formula, symmetry, observed, theory, remark, result
AuS2Sc, R-3m, -, LAK, -, theoretical band gap 1.65 eV
Cu4KRbTe4Tl2, C2/m, -, r2SCAN, -, volume 28.9 Å³ per atom
LaRu2Zn3, P6/mmm, -, r2SCAN, -, "density of states within about 0.2 eV of the Fermi level 0.743 states/eV per atom; Drude plasma energy (mean over directions) 4.011 eV; Drude plasma energy (in the basal plane) 2.727 eV; Drude plasma energy (along c) 5.779 eV; resistivity times mean free path, ρλ (mean over directions) 14.40 10⁻¹⁶ Ω m²; resistivity times mean free path, ρλ (in the basal plane) 27.44 10⁻¹⁶ Ω m²"
Mg4S2Se3Zn, Imm2, -, PET-OMat-S (machine-learned potential), -, lowest optical phonon at the zone centre (negative if imaginary) 50.37 cm⁻¹
AlC2MoNb2, P63mc, -, MS2, -, theoretical band gap 0.00 eV
Cd4MgS2Se3, R3m, -, LDA, -, theoretical band gap 0.68 eV
Al2In2Sb5Tl, Imm2, -, r2SCAN, without LO-TO splitting, highest zone-center phonon 308 cm⁻¹
Ca3Zn, Pm-3m, -, r2SCAN-L, doubtful, mean Fermi velocity 2.864 10⁵ m/s
antifluorite Mg2Sn, -, volume 25.80 Å³/atom (diffraction), PBEsol, -, volume 25.5 Å³ per atom
F6GeInNa, P312, -, r2SCAN, doubtful: two programs disagree under PBEsol, theoretical band gap 4.12 eV
BaAg2HfSe3S, P1, -, PET-OMat-S+D3(BJ) (machine-learned potential), -, transverse speed of sound in a polycrystal 1.401 km/s; elastic Debye temperature 156.8 K
Ag2Hg2LaMg, P-3m1, -, r2SCAN, -, density 9.296 g/cm³; mean distance to the nearest neighbour 2.920 Å; lattice constant a 4.785 Å; lattice constant c 7.028 Å; mean distance from the Hg site to its 10 nearest neighbours 3.099 Å